Within PBEsol, Reuss's bound at 300 K, CuZr2Sb3 (P-4m2) is found to have a bulk modulus in the Reuss approximation at room temperature calculated with the PBEsol functional of 99.3 GPa.
Within PBEsol, Reuss's bound at 300 K, Al2GaZnSb4 (I-42m) is found to have a bulk modulus in the Reuss approximation at room temperature calculated with the PBEsol functional of 50.5 GPa.
Within PBEsol, Reuss's bound at 300 K, La3S4 (I-43d) is found to have a bulk modulus in the Reuss approximation at room temperature calculated with the PBEsol functional of 79.6 GPa. Measurements on it find a bulk modulus of 74 GPa.
Within PBEsol, Reuss's bound at 300 K, Zr5SiSb3 (P63/mcm) is found to have a bulk modulus in the Reuss approximation at room temperature calculated with the PBEsol functional of 122.1 GPa.
Ti2CS MAX phase was studied in PBEsol, Reuss's bound at 300 K, where its bulk modulus in the Reuss approximation at room temperature calculated with the PBEsol functional equals 188 GPa. Measurements on it find a bulk modulus of 191 GPa (MAX phase).
LaRuSi3 (I4mm) was studied in PBEsol, Reuss's bound at 300 K, where its bulk modulus in the Reuss approximation at room temperature calculated with the PBEsol functional equals 120.7 GPa.
Within PBEsol, Reuss's bound at 300 K, niobium tin carbide MAX phase is found to have a bulk modulus in the Reuss approximation at room temperature calculated with the PBEsol functional of 171 GPa. Measurements on it find a bulk modulus of 180 GPa (211 MAX phase, hexagonal, powder, 300 K, high-pressure synchrotron XRD in DAC).
Ga2Nb5ScSi2 (Amm2) was studied in PBEsol, Reuss's bound at 300 K, where its bulk modulus in the Reuss approximation at room temperature calculated with the PBEsol functional equals 165.7 GPa.
BaAl4 (I4/mmm) was studied in PBEsol, Reuss's bound at 300 K, where its bulk modulus in the Reuss approximation at room temperature calculated with the PBEsol functional equals 51.7 GPa.
CoMoB (Pnma) was studied in PBEsol, Reuss's bound at 300 K, where its bulk modulus in the Reuss approximation at room temperature calculated with the PBEsol functional equals 320.6 GPa.
Within PBEsol, Reuss's bound at 300 K, Y3PaC2H4 (P-3m1) is found to have a bulk modulus in the Reuss approximation at room temperature calculated with the PBEsol functional of 112 GPa.
Rh6Ca5Sb6 (Im-3m) was studied in PBEsol, Reuss's bound at 300 K, where its bulk modulus in the Reuss approximation at room temperature calculated with the PBEsol functional equals 85.9 GPa.